formula  symmetry  system  method  remark  result  experiment
Ga4TaNb3O16  I-42m  -  MACE-MPA-0 (machine-learned potential)  -  modulus of rigidity (Hill average) 49.84 GPa; Young's modulus E in the Hill approximation 136.0 GPa; largest normal-mode wavenumber at the simulation cell's Brillouin-zone center 879.1 cm-1; mixing energy relative to GaNbO4 and GaTaO4 in the I-4m2 structure 0.193 meV atom⁻¹  -
LaFe2P2  I4/mmm  -  DFT-PBEsol  -  density of states within about 0.2 eV of the Fermi energy 0.695 states/eV per atom  -
PbZr3O4F6  Fm-3m  -  DFT-PBEsol  -  mean atomic volume 11.6 A^3/atom  -
ZrN  I4/mmm  vanadium replacing Zr, biaxial ε_∥ = +3% on (001), doping level 1/16  DFT-PBE  -  density of states within about 0.4 eV of the Fermi energy 0.368 states/eV per atom; spin polarization near the Fermi level 3.90 %; total magnetic moment per cell 1.214 Bohr magnetons; largest local spin magnetic moment μ_spin 1.634 Bohr magnetons  -
wurtzite InN  P63mc  (11-20) surface, 5.3 Å film  DFT (LDA)  -  theoretical smallest direct gap 0.402 eV  bulk InN (P63mc): band gap = 0.68 eV (300 K, direct)
TiSe  Pnma  Sn replacing Ti, 12.5% Sn-doped  DFT (LDA)  -  density of states within about 0.4 eV of the Fermi energy 0.647 states/eV per atom  -
SnSiO4  P21/c  (010) surface, 9.1 Å film  DFT-PBEsol  -  theoretical smallest direct gap 1.996 eV  -
Ta5Ge3  Fmmm  Ga replacing Ge (9-fold site), 1/12 substitution  DFT-PBE  -  a-axis length 9.431 angstrom; b lattice parameter 9.428 angstrom; lattice constant c 12.10 angstrom; mean dopant–neighbour distance over the 9 closest atoms 2.664 angstrom; relative variation of the volume per atom 0.024 %  -
(101)-oriented tetragonal GeO2 surface  -  4.8-Å-thick slab  HSE06@PBE  -  theoretical VBM–CBM gap 5.27 eV  bulk GeO2 (rutile, P42/mnm): optical gap = 5.35 eV (direct-allowed transition)
In2Ga3AlSb6  Pmm2  Ge substituting for Sb (site 2 of 4), 1 in 12  SevenNet-0 (machine-learned potential)  -  energy of substitution 0.40 eV  -
CdGeCl6  R3  -  PBE+D3(BJ)  -  mean atomic volume 25.3 A^3/atom  -
(001)-oriented orthorhombic LiMgN surface  -  7.5-Å-thick slab  MACE-MPA-0 (machine-learned potential)  -  specific surface energy 1.67 J/m^2  -
AlPO4  P21  (001) surface, 9.0 Å film  vdW-DF-cx  -  CBM depth below vacuum 4.15 eV  -
C54 TiSi2  Fddd  (100) surface, 7.2 Å film  DFT-PBE  -  specific surface energy 2.08 J/m^2  -
Sc2CN  P4/mmm  -  DFT-PBE  -  density of states within about 0.4 eV of the Fermi energy 0.432 states/eV per atom  -
(110)-oriented B1 ZnO surface  -  10.7-Å-thick slab  BLYP  -  WF 5.01 eV  ZnO (P63mc): work function = 4.3 eV (approximate, electron transport layer)
B19 TiAu  Pmma  -  SevenNet-l3i5 (machine-learned potential)  -  mean atomic volume 17.1 A^3/atom  TiAu (Pm-3m): volume = 17.23 Å³/atom (diffraction)
ordered AlAs0.75Sb0.25  Cm  -  DFT-r2SCAN  -  a-axis length 13.61 angstrom; b lattice parameter 4.103 angstrom; lattice constant c 7.110 angstrom; density ρ 3.862 g/cm³; mean nearest-neighbor separation 2.480 angstrom; cell angle beta (conventional cell) 100.0 °  -
Ge2BiSbTe5  Cm  neutral F interstitial, 36-atom cell  DFT-PBEsol  -  theoretical E_LUMO − E_HOMO 0.000 eV  -
CrFeBr6  R3  two-dimensional crystal, 1L nanosheet  DFT (LDA)  not the ground state  largest local spin magnetic moment μ_spin 3.732 Bohr magnetons  -
Mo4S2Se5Te  P3m1  Cl substituting for S (site 1 of 2), 1 in 6  MACE-MPA-0+D3(BJ) (machine-learned potential)  -  energy of substitution 0.39 eV  -
Al3GaPBi2Sb  Cm  -  LAK  doubtful: it includes the strain energy of another functional's geometry  formation energy per atom -0.13 eV atom⁻¹  -
NbOI2  C2  two-dimensional crystal, N = 2 layers  HSE06@PBE  -  theoretical smallest direct gap 1.844 eV  -
(010)-oriented Ta2O5 surface  Cmmm  13.1-Å-thick slab  optB88-vdW  -  CBM depth below vacuum 4.84 eV  Ta2O5 (phase not stated): electron affinity = 3.2 eV